First-principles data

crystal & space group & case & method & remark & result & lab value \\
\hline
PbS2Zn & Pmn21 & - & HSEsol & - & calculated lowest direct bandgap 1.665 eV & - \\
Al3AsInN3 & Pm & - & SevenNet-0 (machine-learned potential) & - & lowest zone-center optical phonon frequency (negative if imaginary) 73.16 1/cm & - \\
Ni2Pt3RuW2 & Fmmm & - & DFT-PBEsol & - & transverse sound velocity vt of the polycrystalline aggregate 2.570 km s⁻¹; Debye temperature (elastic) 357.7 K & - \\
HfPtSe2Te2 & Pm & - & BEEF-vdW & - & volume 28.1 Å³ per atom & - \\
Cu3N & Pm-3m & - & DFT-PBEsol & - & lowest zone-center optical phonon frequency (negative if imaginary) 89.48 1/cm & - \\
S3Se2Zn5 & R-3m & - & DFT-PBEsol & - & mean density of states in a window of roughly ±0.2 eV centred on EF 0.199 states/eV per atom & - \\
As2Ba3N8O6P4 & P-1 & +2.4% uniaxial strain along [001] & DFT (r2SCAN) & - & calculated lowest direct bandgap 4.213 eV & - \\
Ru5Si4Ti & P4/mmm & - & MACE-MPA-0 (machine-learned potential) & - & elastic stiffness c44 92.39 GPa; Poisson's ratio νH in the Hill approximation 0.319; polycrystalline P-wave velocity 7.169 km s⁻¹; transverse sound velocity vt of the polycrystalline aggregate 3.696 km s⁻¹; Debye temperature (elastic) 525.2 K & - \\
GeNbSiW & Pmm2 & - & DFT (LDA) & - & mean density of states in a window of roughly ±0.2 eV centred on EF 0.559 states/eV per atom & - \\
Cd4Mg2S3Se3 & P3m1 & - & DFT-PBEsol & - & K0 54 GPa & - \\
H2HfSe & R3m & -2.25% biaxial strain in the (0001) plane & DFT-PBEsol & - & lowest zone-center optical phonon frequency (negative if imaginary) 176.5 1/cm & - \\
AuIK2 & Fm-3m & - & SevenNet-l3i5 (machine-learned potential) & - & G_VRH 3.73 GPa; VRH Young's modulus 10.37 GPa; elastic stiffness c11 27.86 GPa; elastic stiffness c12 9.38 GPa; elastic stiffness c44 1.82 GPa; Poisson's ratio νH in the Hill approximation 0.389 & - \\
C2GePb2Sn & I-4m2 & - & DFT (r2SCAN) & without LO-TO splitting & top zone-centre optical mode 550 1/cm & - \\
CV2 & P-3m1 & +3% uniaxial strain along [0001], other dimensions held & DFT-PBEsol & - & lowest zone-center optical phonon frequency (negative if imaginary) 221.6 1/cm & - \\
Se3TaTeW & P3m1 & +3% biaxial strain in the (0001) plane, other dimensions held & rVV10 & - & lowest zone-center optical phonon frequency (negative if imaginary) 15.68 1/cm & - \\
AuLaYZn & P4mm & - & N12 & - & formation enthalpy -0.51 eV per atom & - \\
n = 3 Ruddlesden–Popper O10Sr4Ti3 & - & +1.6% biaxial strain in the (110) plane, other dimensions held & rigid-ion Morse (force field) & - & E_strain 6.846 meV/atom; mean biaxial stress (tension positive) 5.123 GPa & - \\
S5Se3Sn3V & Pm & - & rVV10 & - & a 5.884 angstrom; lattice parameter b 3.713 angstrom; unit-cell edge length c 13.15 angstrom; density 4.649 g/cm3; mean NN distance 2.554 angstrom; interaxial angle β in the conventional cell 91.66 deg & - \\
B2PAs & P-4m2 & +1.5% biaxial strain in the (100) plane, other dimensions held & DFT (r2SCAN) & - & calculated energy gap 1.22 eV & - \\
B4BiP2Sb & P-4m2 & - & DFT-PBEsol & without LO-TO splitting & top zone-centre optical mode 700 1/cm & - \\
Zn2Cd3In2S8 & F222 & - & r2SCAN+D3(BJ)-ATM & - & directional harmonic mean hole mass ⟨1/mh*⟩⁻¹ 0.569 m₀ & - \\
Mg2S2Te3Zn3 & Imm2 & - & DFT-PBEsol & - & K0 50 GPa & - \\
LaOTiY2 & P4/mmm & - & SevenNet-0 (machine-learned potential) & - & G_VRH 22.61 GPa; VRH Young's modulus 60.85 GPa; elastic stiffness c11 95.86 GPa; elastic stiffness c12 49.26 GPa; elastic stiffness c13 49.57 GPa; elastic stiffness c33 104.1 GPa & - \\
F8SrY2 & C2/m & -1.5% uniaxial strain along [001] & rev-vdW-DF2 & - & E_strain 1.283 meV/atom; σ (uniaxial, tension positive) -2.036 GPa & - \\
LaO4Sr & Cm & - & DFT-PBEsol & doubtful: a missing or small moment may come from starting with too little spin, or none; without LO-TO splitting & top zone-centre optical mode 1022 1/cm & - \\
F6LiRu & R-3 & - & PET-OMat-S (machine-learned potential) & - & volume 13.7 Å³ per atom & - \\
BaCaSe4Sr2 & P2/m & - & r2SCAN+SOC & - & calculated lowest direct bandgap 2.375 eV & - \\
stannite copper zinc tin sulphide & - & - & DFT-PBEsol & - & formation enthalpy -0.49 eV per atom & Cu2ZnSnS4 (I-4): formation enthalpy -467.6 kJ/mol \\
Sc6Ir3CuAg2 & Immm & - & PET-OMat-S (machine-learned potential) & - & formation enthalpy -0.68 eV per atom & - \\
NOClF4 & I4cm & at 4.5 GPa & PBEsol+D3(BJ) & without LO-TO splitting & top zone-centre optical mode 2113 1/cm & - \\
Cd2Pb2S3Te & Cm & +1.6% uniaxial strain along [010], other dimensions held & PET-MAD-S 1.6 (machine-learned potential) & - & E_strain 1.952 meV/atom; σ (uniaxial, tension positive) 1.503 GPa & - \\
Mg2LiAg & Fm-3m & on the lattice of Mg2PtAg & WC+SOC & - & mean density of states in a window of roughly ±0.2 eV centred on EF 0.325 states/eV per atom; Fermi-surface average of vF 10.31 10⁵ m/s & - \\